Calculated properties

[r²SCAN] LiNaHSiB3O8 in P21/c: isotropic shear modulus = 37.7 GPa, isotropic modulus of elasticity E = 92.8 GPa, ν_iso = 0.232, elastic stiffness coefficient c11 = 125 GPa, elastic stiffness coefficient c12 = 28.0 GPa, elastic stiffness coefficient c13 = 11.2 GPa
[BEEF-vdW] NaClO3 in P213: isotropic shear modulus = 13.8 GPa, isotropic modulus of elasticity E = 35.2 GPa, ν_iso = 0.278, elastic stiffness coefficient c11 = 48.4 GPa, elastic stiffness coefficient c12 = 15.4 GPa, elastic stiffness coefficient c13 = 15.4 GPa; vs experimental value: shear modulus = 13.56 GPa (cubic, 298 K, Hill average of single-crystal constants, resonance), Poisson's ratio = 0.271 (cubic, 298 K, Hill average of single-crystal constants, ultrasonic pulse), C11 = 49 GPa (at 298 K, by ultrasonic pulse superposition, on a single crystal), C12 = 14.1 GPa (single crystal, 293 K, ultrasonic)
[PBE+D3] Tl3AsSe3 (thallium arsenic selenide) in R3m: isotropic shear modulus = 7.44 GPa, isotropic modulus of elasticity E = 20.1 GPa, ν_iso = 0.352, elastic stiffness coefficient c11 = 31.7 GPa, elastic stiffness coefficient c12 = 15.8 GPa, elastic stiffness coefficient c13 = 19.1 GPa; vs experimental value: C11 = 33.9 GPa (acoustic velocity)
[vdW-DF2] α-caesium lead chloride: isotropic shear modulus = 9.23 GPa, isotropic modulus of elasticity E = 24.4 GPa, ν_iso = 0.319, elastic stiffness coefficient c11 = 50.8 GPa, elastic stiffness coefficient c12 = 8.2 GPa, elastic stiffness coefficient c13 = 8.2 GPa; vs experimental value: shear modulus = 5.67 GPa (cubic perovskite, 323 K, Hill average of single-crystal constants, pulse ultrasonic elastic constants), Poisson's ratio = 0.373 (cubic perovskite, single crystal, 323 K, isotropic Hill average from single-crystal elastic constants, ultrasonic pulse)
[r²SCAN0] Si (elemental silicon): isotropic shear modulus = 72.5 GPa, isotropic modulus of elasticity E = 176 GPa, ν_iso = 0.215, elastic stiffness coefficient c11 = 178 GPa, elastic stiffness coefficient c12 = 65.4 GPa, elastic stiffness coefficient c13 = 65.4 GPa; vs experimental value: shear modulus = 66.2 GPa, Young's modulus = 169 GPa (single crystal, bulk crystal), Poisson's ratio = 0.28 (298 K), C11 = 165 GPa (diamond, Brillouin scattering of the LA mode), C12 = 64 GPa (single crystal, 300 K), C13 = 63.9 GPa (single crystal, literature standard; sample axes, axes 1 and 2 not cube axes)
[r²SCANh] rutile ZnF2 in P42/mnm: isotropic shear modulus = 38.7 GPa, isotropic modulus of elasticity E = 105 GPa, ν_iso = 0.354, elastic stiffness coefficient c11 = 136 GPa, elastic stiffness coefficient c12 = 108 GPa, elastic stiffness coefficient c13 = 98.7 GPa; vs experimental value: shear modulus = 39.37 GPa (rutile, 296 K, Hill average from single-crystal elastic constants, ultrasonic pulse), Poisson's ratio = 0.334 (rutile, 296 K, Hill average from single-crystal elastic constants, ultrasonic pulse), C11 = 125.5 GPa, C12 = 91.8 GPa, C13 = 83 GPa
[LAK] ZnSO4·7H2O in P212121: isotropic shear modulus = 11.0 GPa, isotropic modulus of elasticity E = 29.2 GPa, ν_iso = 0.330, elastic stiffness coefficient c11 = 41.5 GPa, elastic stiffness coefficient c12 = 25.0 GPa, elastic stiffness coefficient c13 = 24.3 GPa
[r²SCAN+rVV10] fluorite cadmium difluoride in Fm-3m: isotropic shear modulus = 35.7 GPa, isotropic modulus of elasticity E = 97.4 GPa, ν_iso = 0.362, elastic stiffness coefficient c11 = 196 GPa, elastic stiffness coefficient c12 = 78.9 GPa, elastic stiffness coefficient c13 = 78.9 GPa; vs experimental value: shear modulus = 33 GPa, Poisson's ratio = 0.358 (fluorite, 295 K, Hill average of single-crystal constants, ultrasonic pulse), C11 = 184 GPa (fluorite, single crystal, 295 K), C12 = 67 GPa (cubic)
[revTPSS] MgFe2O4 in Imma: isotropic shear modulus = 70.1 GPa, isotropic modulus of elasticity E = 185 GPa, ν_iso = 0.318; vs experimental value: MgFe2O4 (alloy, Fd-3m): shear modulus = 80.1 GPa (ultrasonics at 300 MPa)
[PBE+D3] HoVO4 in I41/amd: isotropic shear modulus = 52.0 GPa, isotropic modulus of elasticity E = 139 GPa, ν_iso = 0.334, elastic stiffness coefficient c11 = 255 GPa, elastic stiffness coefficient c12 = 50.4 GPa, elastic stiffness coefficient c13 = 86.9 GPa; vs experimental value: C11 = 246.4 GPa
[r²SCAN+D3] PbHfO3 in Pbam: isotropic shear modulus = 80.9 GPa, isotropic modulus of elasticity E = 204 GPa, ν_iso = 0.259, elastic stiffness coefficient c11 = 212 GPa, elastic stiffness coefficient c12 = 94.4 GPa, elastic stiffness coefficient c13 = 66.6 GPa
[AM05] Fe2As (diiron arsenide) in P4/nmm: isotropic shear modulus = 48.0 GPa, isotropic modulus of elasticity E = 132 GPa, ν_iso = 0.374, elastic stiffness coefficient c11 = 235 GPa, elastic stiffness coefficient c12 = 114 GPa, elastic stiffness coefficient c13 = 144 GPa
[HSE06] rutile TiO2 in P42/mnm: isotropic shear modulus = 127 GPa, isotropic modulus of elasticity E = 324 GPa, ν_iso = 0.276, elastic stiffness coefficient c11 = 302 GPa, elastic stiffness coefficient c12 = 195 GPa, elastic stiffness coefficient c13 = 172 GPa; vs experimental value: shear modulus = 111.5 GPa (rutile, polycrystal, 298 K), Young's modulus = 283 GPa (rutile, ceramic), Poisson's ratio = 0.278 (rutile), C11 = 269 GPa (rutile, 298 K), C12 = 176 GPa (rutile, single crystal, 293 K), C13 = 149.6 GPa (rutile, single crystal, 298 K, adiabatic)
[optB86b-vdW] scheelite lithium gadolinium tetrafluoride: isotropic shear modulus = 30.3 GPa, isotropic modulus of elasticity E = 80.8 GPa, ν_iso = 0.333, elastic stiffness coefficient c11 = 113 GPa, elastic stiffness coefficient c12 = 54.3 GPa, elastic stiffness coefficient c13 = 61.4 GPa
[MS2] TlSe-type thallium indium selenide: isotropic shear modulus = 14.8 GPa, isotropic modulus of elasticity E = 37.8 GPa, ν_iso = 0.278, elastic stiffness coefficient c11 = 43.8 GPa, elastic stiffness coefficient c12 = 16.7 GPa, elastic stiffness coefficient c13 = 16.0 GPa; vs experimental value: C11 = 42.11 GPa (single crystal, ultrasonic pulse-echo overlap), C12 = 12.59 GPa (single crystal, ultrasonic pulse-echo overlap), C13 = 8.93 GPa (single crystal, ultrasonic pulse-echo overlap)
[rev-vdW-DF2] pseudobrookite magnesium dititanate: isotropic shear modulus = 73.2 GPa, isotropic modulus of elasticity E = 192 GPa, ν_iso = 0.309, elastic stiffness coefficient c11 = 312 GPa, elastic stiffness coefficient c12 = 150 GPa, elastic stiffness coefficient c13 = 106 GPa; vs experimental value: Young's modulus = 241 GPa (polycrystal)
[vdW-DF-cx] CoP3 in Im-3: isotropic shear modulus = 122 GPa, isotropic modulus of elasticity E = 291 GPa, ν_iso = 0.197, elastic stiffness coefficient c11 = 337 GPa, elastic stiffness coefficient c12 = 72.2 GPa, elastic stiffness coefficient c13 = 72.2 GPa
[PBE] D03 triiron silicide: isotropic shear modulus = 97.9 GPa, isotropic modulus of elasticity E = 256 GPa, ν_iso = 0.307, elastic stiffness coefficient c11 = 292 GPa, elastic stiffness coefficient c12 = 184 GPa, elastic stiffness coefficient c13 = 184 GPa; vs experimental value: shear modulus = 88 GPa (experimental value quoted from Rausch and Kayser), Young's modulus = 203.07 GPa, C11 = 232 GPa (single crystal, 293 K, ultrasonic), C12 = 156 GPa (single crystal, 293 K, ultrasonic)
[HSE06] AlB2-type VB2 in P6/mmm: isotropic shear modulus = 274 GPa, isotropic modulus of elasticity E = 637 GPa, ν_iso = 0.162, elastic stiffness coefficient c11 = 759 GPa, elastic stiffness coefficient c12 = 131 GPa, elastic stiffness coefficient c13 = 125 GPa; vs experimental value: Young's modulus = 510 GPa
[r²SCAN0] triclinic cupric tungstate: isotropic shear modulus = 62.5 GPa, isotropic modulus of elasticity E = 162 GPa, ν_iso = 0.294, elastic stiffness coefficient c11 = 216 GPa, elastic stiffness coefficient c12 = 118 GPa, elastic stiffness coefficient c13 = 116 GPa
[r²SCAN] AlB2-type chromium diboride: isotropic shear modulus = 197 GPa, isotropic modulus of elasticity E = 458 GPa, ν_iso = 0.162, elastic stiffness coefficient c11 = 616 GPa, elastic stiffness coefficient c12 = 89.5 GPa, elastic stiffness coefficient c13 = 66.7 GPa; vs experimental value: shear modulus = 175 GPa (single crystal, 300 K, rectangular parallelepiped resonance), Young's modulus = 422.5 GPa (single crystal, 300 K, rectangular parallelepiped resonance), Poisson's ratio = 0.206 (single crystal, 300 K, rectangular parallelepiped resonance), C11 = 583.7 GPa (single crystal, 300 K, rectangular parallelepiped resonance), C12 = 117.3 GPa (single crystal, 300 K, rectangular parallelepiped resonance), C13 = 119.7 GPa (single crystal, 300 K, rectangular parallelepiped resonance)
[HSE06] rock-salt rubidium iodide in Fm-3m: isotropic shear modulus = 5.10 GPa, isotropic modulus of elasticity E = 13.0 GPa, ν_iso = 0.280, elastic stiffness coefficient c11 = 23.2 GPa, elastic stiffness coefficient c12 = 3.2 GPa, elastic stiffness coefficient c13 = 3.2 GPa; vs experimental value: shear modulus = 5.03 GPa, Young's modulus = 13.04 GPa (NaCl structure, polycrystal, 298 K, Voigt-Reuss-Hill average of single-crystal constants, from single-crystal elastic constants), Poisson's ratio = 0.31 (polycrystal, 298 K), C11 = 25.6 GPa (rock-salt, single crystal, 300 K), C12 = 3.75 GPa (rock salt, single crystal)
[revPBE] Y3Ga5O12 (YGG) in Ia-3d: isotropic shear modulus = 77.0 GPa, isotropic modulus of elasticity E = 196 GPa, ν_iso = 0.273, elastic stiffness coefficient c11 = 236 GPa, elastic stiffness coefficient c12 = 97.7 GPa, elastic stiffness coefficient c13 = 97.7 GPa; vs experimental value: shear modulus = 92 GPa (garnet, single crystal, average from measured elastic constants, Brillouin scattering), Young's modulus = 235 GPa (garnet, single crystal, average from measured elastic constants, Brillouin scattering), Poisson's ratio = 0.28 (garnet, single crystal, average from measured elastic constants, Brillouin scattering), C11 = 290.3 GPa (ultrasonic velocities), C12 = 117.3 GPa (garnet, single crystal, 300 K)
[HSEsol] cubic Laves phase lanthanum dialuminide: isotropic shear modulus = 50.7 GPa, isotropic modulus of elasticity E = 124 GPa, ν_iso = 0.222, elastic stiffness coefficient c11 = 157 GPa, elastic stiffness coefficient c12 = 32.8 GPa, elastic stiffness coefficient c13 = 32.8 GPa; vs experimental value: C11 = 144 GPa
[vdW-DF3-opt2] altaite (lead monotelluride): isotropic shear modulus = 25.9 GPa, isotropic modulus of elasticity E = 64.6 GPa, ν_iso = 0.247, elastic stiffness coefficient c11 = 120 GPa, elastic stiffness coefficient c12 = 3.7 GPa, elastic stiffness coefficient c13 = 3.7 GPa; vs experimental value: shear modulus = 21.1 GPa (300 K, from measured sound speeds, ultrasonic pulse-echo), Young's modulus = 58 GPa, Poisson's ratio = 0.27 (cubic, 293 K, polycrystal average from single-crystal data), C11 = 108 GPa (NaCl structure, single crystal, 298 K, ultrasonic), C12 = 7 GPa (single crystal, 300 K)
[PBE] filled skutterudite Fe4PrP12: isotropic shear modulus = 118 GPa, isotropic modulus of elasticity E = 282 GPa, ν_iso = 0.200, elastic stiffness coefficient c11 = 322 GPa, elastic stiffness coefficient c12 = 74.1 GPa, elastic stiffness coefficient c13 = 74.1 GPa
[vdW-DF2] rutile GeO2 in P42/mnm: isotropic shear modulus = 106 GPa, isotropic modulus of elasticity E = 264 GPa, ν_iso = 0.243, elastic stiffness coefficient c11 = 217 GPa, elastic stiffness coefficient c12 = 122 GPa, elastic stiffness coefficient c13 = 124 GPa; vs experimental value: shear modulus = 150.9 GPa (rutile, 293 K, Hill average of single-crystal elastic constants, ultrasonic pulse), Young's modulus = 378 GPa (tetragonal, isotropic average), Poisson's ratio = 0.26 (tetragonal), C11 = 337.2 GPa (rutile structure, 298 K), C12 = 188.2 GPa (single crystal, ultrasonics), C13 = 187.4 GPa (rutile structure, 298 K)
[r²SCAN+U] Y3Fe5O12 (yttrium iron garnet) in Ia-3d: isotropic shear modulus = 76.5 GPa, isotropic modulus of elasticity E = 199 GPa, ν_iso = 0.299, elastic stiffness coefficient c11 = 269 GPa, elastic stiffness coefficient c12 = 113 GPa, elastic stiffness coefficient c13 = 113 GPa; vs experimental value: shear modulus = 78.33 GPa (garnet, 293 K, Hill average of single-crystal elastic constants, ultrasonic pulse), Young's modulus = 200 GPa (garnet), Poisson's ratio = 0.292 (garnet, 296 K, Hill average of single-crystal stiffnesses), C11 = 269 GPa (single crystal), C12 = 109.5 GPa (garnet)
[vdW-DF2] layered LiCoO2 in R-3m: isotropic shear modulus = 76.5 GPa, isotropic modulus of elasticity E = 193 GPa, ν_iso = 0.262, elastic stiffness coefficient c11 = 323 GPa, elastic stiffness coefficient c12 = 88.8 GPa, elastic stiffness coefficient c13 = 55.1 GPa; vs experimental value: shear modulus = 80 GPa (pulse-echo ultrasound), Young's modulus = 198 GPa (pulse-echo ultrasound), Poisson's ratio = 0.24 (pulse-echo ultrasound)
[HSE06] rock-salt NaF in Fm-3m: isotropic shear modulus = 32.6 GPa, isotropic modulus of elasticity E = 80.2 GPa, ν_iso = 0.230, elastic stiffness coefficient c11 = 102 GPa, elastic stiffness coefficient c12 = 23.5 GPa, elastic stiffness coefficient c13 = 23.5 GPa; vs experimental value: shear modulus = 30.7 GPa, Young's modulus = 76 GPa, Poisson's ratio = 0.24 (cubic, polycrystal, 293 K), C11 = 96.3 GPa (single crystal, 300 K), C12 = 23.8 GPa (cubic, single crystal)
[HSE06] Bi2PbS4 in Pnma (remark: it relaxed far from the starting structure): isotropic shear modulus = 18.2 GPa, isotropic modulus of elasticity E = 45.0 GPa, ν_iso = 0.239, elastic stiffness coefficient c11 = 35.5 GPa, elastic stiffness coefficient c12 = 14.5 GPa, elastic stiffness coefficient c13 = 1.2 GPa
[revTPSS] rock-salt AgBr in Fm-3m: isotropic shear modulus = 8.16 GPa, isotropic modulus of elasticity E = 23.1 GPa, ν_iso = 0.415, elastic stiffness coefficient c11 = 69.4 GPa, elastic stiffness coefficient c12 = 33.5 GPa, elastic stiffness coefficient c13 = 33.5 GPa; vs experimental value: shear modulus = 8.8 GPa, Young's modulus = 25.3 GPa, Poisson's ratio = 0.401 (treated as isotropic solid), C11 = 56.3 GPa (cubic, single crystal, 298 K), C12 = 33 GPa (rock-salt, single crystal, 300 K)